Computed values

According to PET-OMat-S (machine-learned potential), CGeSiSn in No. 156 (-1.6% uniaxial strain along [11-20]) has a ΔE vs. the undeformed cell of 2.178 meV atom⁻¹ and a tension-positive uniaxial stress of -2.335 GPa.
According to r2SCAN meta-GGA, AlInO<sub>3</sub> in No. 194 has a lattice parameter along the a axis of 3.253 Å, a cell length c of 11.88 Å, a theoretical density of 5.787 g/cm^3, an avg. NN distance r<sub>NN</sub> of 1.937 Å, a shortest bond length from O to its first coordination sphere of 1.878 Å and a maximum distance from O to its first-shell neighbors of 1.878 Å.
At the r2SCAN meta-GGA level, C<sub>2</sub>N<sub>3</sub>Nb<sub>5</sub> in No. 12 shows a computed electronic band gap of 0.00 eV.
According to r2SCAN+D4, wurtzite InP has a min. optical phonon freq. at Γ (imag. as negative) of 55.16 1/cm.
According to r2SCAN+rVV10, TiTaRu2 in P2/m has an atomic volume of 15.5 Å³ per atom.
At the DFT (PBE) level, Ag<sub>3</sub>Sb in No. 221 (remark: without LO-TO splitting) shows a highest Γ-point phonon frequency of 128 1/cm.
At the DFT (PBE) level, cubic perovskite O<sub>3</sub>SrTi (+0.8% uniaxial strain along [110]) shows a ΔE vs. the undeformed cell of 0.637 meV atom⁻¹ and a tension-positive uniaxial stress of 2.124 GPa.
At the optB88-vdW level, As<sub>2</sub>TaW in No. 25 shows a min. optical phonon freq. at Γ (imag. as negative) of 71.68 1/cm.
According to DFT-LDA, CuSe in No. 216 has an atomic volume of 19.5 Å³ per atom. Experiment gives CuSe (P63/mmc) a volume of 19.31 Å³/atom (diffraction).
At the DFT (PBE) level, LiMn<sub>2</sub>NaO<sub>4</sub> in No. 10 shows a conduction-band effective mass of 1.86 mₑ.
According to DFT (PBE), Ge<sub>2</sub>PbS<sub>3</sub> in No. 164 has an atomic volume of 22.3 Å³ per atom.
At the DFT (PBE) level, GePb<sub>2</sub>Si in No. 160 shows an elastic modulus C<sub>33</sub> of 76.57 GPa and an elastic modulus C<sub>44</sub> of 20.04 GPa.